Calculated properties

compound	space group	system	functional	remark	electron affinity χ [eV]	experiment
S1 Sc4 Se1 Te4	-	2D sheet	DFT-r2SCAN	-	4.87	-
corundum-type In2O3	R-3c	(0001) surface, 7.4 Å film	DFT-PBE	-	5.08	In2O3 (Ia-3): electron affinity = 4.5 eV
strontium gallium nitride (Sr<sub>3</sub>GaN<sub>3</sub>)	P6<sub>3</sub>/m, no. 176	(0001) surface, 8.1 Å film	DFT-PBEsol	-	2.81	-
CuPt-ordered In2PAs	R3m	(11-20) surface, 6.3 Å film	rSCAN	-	4.53	-
(10-11) PbSb2O6-type SrSb<sub>2</sub>O<sub>6</sub> surface	P-31m, no. 162	3.5 Å film	HSE06@PBE	-	4.20	-
(11-20) Ge4 S1 Sn1 Te4 surface	R3m, no. 160	6.3 Å film	WC	-	4.25	-
(100) Ge1 Si5 surface	I-4m2, no. 119	3.9 Å film, hydrogen-capped	DFT-PBE	-	2.99	-
rock-salt ZnO	Fm-3m	(001) surface, 12.8 Å film	DFT-PBEsol	-	4.42	ZnO (P63mc): electron affinity = 4.35 eV (approximate)
HfPtS4	P2/m	sheet, 3 layers	PBE+D3(BJ)	-	5.14	-
monoclinic InSe	-	2D sheet, 1 layer	rev-vdW-DF2	-	3.97	InSe (layered, R3m): electron affinity = 4.45 eV (few layers)
niobium phosphide (NbP)	I4<sub>1</sub>md, no. 109	(110) surface, 14.2 Å film	DFT-PBE	-	3.88	-
Mo1 S2 Se2 W1	Cm, no. 8	2D sheet, 1 layer	PBE+D3(BJ)	-	3.87	-
cesium potassium bromide (CsKBr<sub>2</sub>)	P-3m1, no. 164	(11-20) surface, 9.4 Å film	DFT-PBEsol	-	1.70	-
cadmium antimonide (CdSb<sub>2</sub>)	Pna2<sub>1</sub>, no. 33	(100) surface, 17.0 Å film	DFT-PBE	-	3.63	-
Janus SnSSe	P3m1, no. 156	2D sheet, 3 layers	DFT (LDA)	doubtful	5.98	-
(100) α-cristobalite SiO<sub>2</sub> surface	-	5.0 Å film	DFT-r2SCAN	-	2.27	SiO2 (amorphous): electron affinity = 0.9 eV (298 K)
(010) Al6 As5 P1 surface	Cm, no. 8	18.1 Å film	PBE+D3	-	4.37	-
(100) Ge2 Si1 surface	Pmn2<sub>1</sub>, no. 31	8.0 Å film, hydrogen-capped	TPSS	-	3.32	-
yttrium niobium oxide (YNbO<sub>4</sub>)	P2/c, no. 13	(001) surface, 10.5 Å film	DFT-PBEsol	-	3.73	-
sodium beryllium arsenide (NaBeAs)	P6<sub>3</sub>/mmc, no. 194	(11-20) surface, 7.6 Å film	DFT-PBEsol	-	3.06	-
(110) Pb5 Se1 Te4 surface	I4/mmm, no. 139	9.6 Å film	DFT-PBEsol	-	3.85	-
(110) Ge1 Hf1 Te4 surface	Cmc2<sub>1</sub>, no. 36	7.7 Å film	DFT (LDA)	-	4.43	-
tungsten molybdenum sulfide (W<sub>2</sub>MoS<sub>6</sub>)	-	neutral antisite Mo on the S sublattice (next to 2 Mo and 1 W) in a sheet, 27-atom cell	DFT-PBEsol	doubtful	4.86	-
Bi4 S3 Sb4 Se1 Te8	-	2D sheet	HSEsol	doubtful	4.05	-
(110) zinc-blende GaP surface	F-43m, no. 216	5.8 Å film	DFT (LDA)	-	5.20	electron affinity = 3.74 eV ((110) face, photoemission ionisation energy less the band gap)
(110) zinc-blende ZnS surface	F-43m, no. 216	13.3 Å film	DFT-PBE	-	3.59	electron affinity = 3.8 eV ((110) face, photoemission ionisation energy minus band gap)
S1 Se3 Sn2	P-3m1, no. 164	2D sheet, 1 layer	PBE+D3(BJ)	-	5.30	-
sodium lithium selenide (NaLiSe)	F-43m, no. 216	(110) surface, 18.4 Å film	HSE06@PBE	doubtful: the cells may differ in a second way, such as a distortion that only some of them made, so their differences needn't come from the stated change	1.99	-
lithium bismuth chloride (LiBiCl<sub>4</sub>)	C2/m, no. 12	2D sheet, 1 layer	PBE+D3(BJ)	-	4.55	-
S3 Sb4 Se3	P2/m, no. 10	2D sheet, 2 layers	DFT-HSE06	-	4.90	-
1T-SnSe2	P-3m1	sheet, 2 layers	PBE+D3(BJ)	-	5.28	SnSe2 (P-3m1): electron affinity = 5.18 eV (n-type)
gallium aluminum antimonide (GaAlSb<sub>2</sub>)	Pmc2<sub>1</sub>, no. 26	(010) surface, 15.0 Å film	DFT-r2SCAN	-	3.97	-